WCaBa$_2$O$_6$ [I4/m, #87]
functional: HSE06@PBE
computed bandgap energy: 4.71 eV
measured: optical gap = 3.6 eV (at room temperature, from the onset of optical absorption)

Ti2SiV [P4/mmm]
functional: DFT (LDA)
computed bandgap energy: 0.00 eV

TaFeO$_4$ [F222, #22]
functional: DFT-PBEsol
remark: doubtful
computed bandgap energy: 0.99 eV

AlLaPbO$_4$ [I4mm, #107]
functional: HSE06@PBE
computed bandgap energy: 3.35 eV

zinc-blende AlP
functional: GW (G₀W₀@PBE)
computed bandgap energy: 2.39 eV
measured: band gap = 2.45 eV (zincblende, 298 K, indirect)

SnGe$_2$Te$_3$ [P1, #1], P1 site ordering, fraction of unlike pairs = 56%
functional: GLLB-SC
computed bandgap energy: 0.19 eV

Cd5STe4 [R3m], on the lattice of Hg5STe4
functional: DFT-PBEsol
computed bandgap energy: 0.32 eV

Al$_4$NiAg$_3$ [R3, #146], with the lattice vectors of Pt$_3$NiAl$_4$
functional: DFT-PBE
computed bandgap energy: 0.00 eV

cubic SrF$_2$, under biaxial strain of +1% in the (110) plane
functional: GW (G₀W₀@PBE)
computed bandgap energy: 10.10 eV

ordered Zr$_{0.5}$Ti$_{0.5}$Si [Pmn2$_1$, #31]
functional: DFT-PBE
computed bandgap energy: 0.00 eV

PdPt$_3$GeSi$_3$ [Pm, #6], under uniaxial strain of +2% in the [010] direction, other dimensions fixed
functional: DFT-PBEsol
computed bandgap energy: 0.00 eV

TiCuKN2 [P-4m2], +0.5% biaxial strain in the (001) plane
functional: DFT-PBEsol
computed bandgap energy: 0.98 eV

δ-MoN [P6$_3$mc, #186], +2.25% biaxial strain in (0001), no Poisson relaxation
functional: r²SCAN+D3(BJ)+SOC
computed bandgap energy: 0.00 eV
measured: unstrained MoN (hexagonal, ordered, P63mc): band gap = 0 eV (a metal, no gap)

InSnTe2 [P4/mmm], +1% biaxial strain in the (001) plane, other dimensions held
functional: DFT (LDA)
computed bandgap energy: 0.00 eV

InH$_2$F [P4/mmm, #123]
functional: revTPSS
computed bandgap energy: 0.00 eV

ZrGeTe [P4/nmm, #129]
functional: DFT-HSE06
computed bandgap energy: 0.00 eV
measured: band gap = 0 eV (tetragonal ZrSiS-type (PbFCl-type), metallic, no gap)

Co$_6$HfSi$_2$Ge$_4$ [P$\bar{6}$m2, #187]
functional: DFT-PBE
computed bandgap energy: 0.00 eV

AlBN$_2$ [P3m1, #156], pressure: 2 GPa
functional: HSE06@PBE
computed bandgap energy: 5.52 eV

Ge [P43212], +1.5% uniaxial strain along [110]
functional: DFT-PBE
computed bandgap energy: 0.20 eV

Bi3SbSe3Te3 [R3m]
functional: PBE+D3(BJ)
computed bandgap energy: 0.17 eV

InGaO3 [Cm]
functional: PBE0@PBE
computed bandgap energy: 3.72 eV
measured: InGaO3 (β-Ga2O3 type, C2/m): band gap = 3.3 eV (approximate)

BAl$_2$PAs$_2$ [Imm2, #44]
functional: GW (G₀W₀@PBE)
computed bandgap energy: 1.31 eV

tetragonal TiH$_2$
functional: rSCAN
computed bandgap energy: 0.00 eV
measured: TiH2 (phase not stated): band gap = 0 eV (a metal, no gap)

ordered Mg$_2$ZrSn$_{0.5}$Si$_{0.5}$N$_4$ [P1, #1]
functional: HSE06@PBE
computed bandgap energy: 3.50 eV

vacancy-ordered double perovskite Cs2PbCl6 [Fm-3m], +0.75% uniaxial strain along [111]
functional: HSE06@PBE
computed bandgap energy: 2.55 eV

ordered Ba$_{0.5}$Sr$_{0.5}$NbO$_3$ [P4/mmm, #123], pressure: 3 GPa
functional: DFT (LDA)
computed bandgap energy: 0.00 eV

Bi$_3$Sr$_2$K$_5$ [I4/mmm, #139]
functional: DFT-r2SCAN
computed bandgap energy: 0.43 eV

AlIn$_2$N$_3$ [Cmc2$_1$, #36]
functional: DFT-HSE06
computed bandgap energy: 1.92 eV

MnCaSi [P4/nmm, #129]
functional: DFT-r2SCAN
computed bandgap energy: 0.00 eV

SnInNi$_2$ [P4mm, #99], pressure: 4 GPa
functional: vdW-DF
computed bandgap energy: 0.00 eV

NaCdBO3 [C2/c], on the lattice of NaMgBO3
functional: DFT-r2SCAN
computed bandgap energy: 3.75 eV

MgSiO$_3$ [R32, #155]
functional: DFT-PBEsol
computed bandgap energy: 4.76 eV
measured: MgSiO3 (enstatite, Pbca): band gap = 8.8 eV (300 K, normal-incidence specular reflectance)